First-principles data

compound  symmetry  case  functional  remark  result  measured
TiNbCN  R3m  -  GGA-PBEsol  -  resistivity times mean free path, ρλ (in the basal plane) 7.168 10⁻¹⁶ Ω m²; resistivity times mean free path, ρλ (along c) 12.58 10⁻¹⁶ Ω m²  -
VCo₂Pd  R3̄m  -  GGA-PBE  -  volume 12.3 Å³ per atom  -
Ni (nickel)  Fm3̄m  -  GGA-PBE  -  elastic constant C12 160.1 GPa; elastic constant C44 132.8 GPa; largest spin moment on one atom 0.661 μB; Poisson's ratio (Hill average) 0.292; longitudinal speed of sound in a polycrystal 6.062 km/s; transverse speed of sound in a polycrystal 3.285 km/s  C12 = 150 GPa (fcc, single crystal), C44 = 118.5 GPa (single crystal, magnetically saturated), ordered moment = 0.62 μB (for Ni, neutron scattering), Poisson's ratio = 0.31 (293 K), longitudinal speed of sound = 5600 m/s (298 K), transverse speed of sound = 3 km/s (approximate)
Cd5S3Se2  R3m  +1% biaxial strain in the (0001) plane  r²SCAN  -  lowest optical phonon at the zone centre (negative if imaginary) 25.69 cm⁻¹  -
GaSe  -  sheet, -0.5% uniaxial strain along a shortest lattice vector  HSE06@PBE  -  ionization potential 6.29 eV  -
MgCd2Zn2Te5  Imm2  +1% biaxial strain in the (001) plane  GGA-PBEsol  -  volume 31.7 Å³ per atom  -
8H-carborundum  -  -  revPBE  -  theoretical band gap 1.80 eV  band gap = 2.8 eV (8-layer polytype, optical)
VNbO₄  Pmmm  (001)-plane biaxial strain: +1.5%, cell clamped out of plane  GGA-PBE  -  mean distance to the nearest neighbour 2.009 Å; shortest distance from O to its first shell of neighbours 2.001 Å; longest distance from O to its first shell of neighbours 2.065 Å  -
MnGa2Se4  I-42m  -0.8% biaxial strain in the (001) plane  DFT-LDA  -  largest spin moment on one atom 4.579 μB  unstrained MnGa2Se4 (I-4): ordered moment = 4.8 μB (for Mn, neutron powder diffraction at 4.2 and 3 K)
PtNiSi2  P21/m  Pm order with 50% unlike pairs  GGA-PBEsol  doubtful: it includes the strain energy of another functional's geometry  energy relative to the Pmc21 order -4.119 meV/atom  -
CuGeSb₂Te₅  P3m1  uniaxial [11̄00] strain of -0.5%  rev-vdW-DF2  -  lattice constant a 4.179 Å; lattice constant c 16.69 Å; density 6.665 g/cm³; mean distance to the nearest neighbour 2.900 Å; shortest distance from Ge to its first shell of neighbours 2.933 Å; longest distance from Ge to its first shell of neighbours 2.997 Å  -
LaLuAl₂O₆  I4̄2m  uniaxial [001] strain of +3.6%  r²SCAN  -  theoretical band gap 4.07 eV  -
Ag₂Te (disilver telluride)  Cmce  -  SevenNet-0 (machine-learned potential)  -  bulk modulus 52 GPa  Ag2Te (monoclinic beta-Ag2Te, P21/c): bulk modulus = 66.48 GPa (powder, 300 K, high-pressure XRD)
CaPbZr₂O₆  P4/mmm  -  MACE-MPA-0 (machine-learned potential)  -  volume 14.6 Å³ per atom  -
LaNdH₆  R3̄m  -  PET-OMat-S (machine-learned potential)  -  energy of formation -0.58 eV per atom  -
Sc₂MnSiN₄  P6̄m2  -  PET-OMat-S (machine-learned potential)  -  volume 11.6 Å³ per atom  -